{"formula": "PtS₂", "sg": "P3̄m1, trigonal", "case": "(0001) plane strained biaxially by +0.8%", "xc": "GFN1-xTB (tight binding)", "lowest Γ-point phonon frequency excluding acoustic modes (imaginary reported as negative) [cm-1]": -216.9}
{"formula": "cubic TiO₂", "sg": "Fm3̄m, cubic", "xc": "LAK", "VRH Poisson's ratio": 0.324, "measured": "TiO2 (rutile, P42/mnm): Poisson's ratio = 0.28"}
{"formula": "alpha-Zn₃P₂", "case": "(001) plane strained biaxially by -0.8%", "xc": "PBE", "strain perpendicular to the (001) plane [%]": 0.672}
{"formula": "LaScSn", "sg": "I4/mmm", "xc": "PBEsol", "bulk elastic modulus [GPa]": 59}
{"formula": "SnGeSi", "sg": "Imm2, orthorhombic", "case": "(100) plane strained biaxially by +0.8%", "xc": "GFN1-xTB (tight binding)", "strain energy [meV per atom]": 1.214, "mean in-plane stress (negative in compression) [GPa]": 0.852}
{"formula": "AuAlMn₂O₆", "sg": "Pmm2, orthorhombic", "case": "pressure: 5 GPa", "xc": "PBE", "remark": "doubtful: it relaxed to a cell whose proportions differ from the given one's by over 8%", "net magnetization [μ_B/atom]": 0.6}
{"formula": "WP₂", "sg": "C2/m, monoclinic", "case": "(001) plane strained biaxially by -0.5%", "xc": "PBE", "computed E_g [eV]": 0.0, "measured": "unstrained WP2 (Cmc21): band gap = 0 eV (a metal, no gap)"}
{"formula": "CuCo₅S₈", "sg": "F4̄3m, cubic", "xc": "vdW-DF-C09", "cell volume per atom [Å³/atom]": 14}
{"formula": "NaPO3", "sg": "R3m", "case": "on the lattice of AgPO3", "xc": "rev-vdW-DF2", "remark": "doubtful", "directional harmonic mean hole mass ⟨1/m_h*⟩⁻¹ [m_0]": 2.096}
{"formula": "BiSe", "sg": "P21/c", "xc": "PBE+D3(BJ)", "cell volume per atom [Å³/atom]": 30, "measured": "BiSe (Fm-3m): volume = 26.87 Å³/atom (diffraction)"}
{"formula": "WMoS₃Te", "sg": "P3m1, trigonal", "xc": "HSE06@PBE", "computed direct band gap [eV]": 1.502}
{"formula": "Al₃B₂P₂As₃", "sg": "R3m, rhombohedral", "case": "(112̄0) plane strained biaxially by -2%", "xc": "MACE-MPA-0 (machine-learned potential)", "strain energy [meV per atom]": 7.340, "mean in-plane stress (negative in compression) [GPa]": -3.163}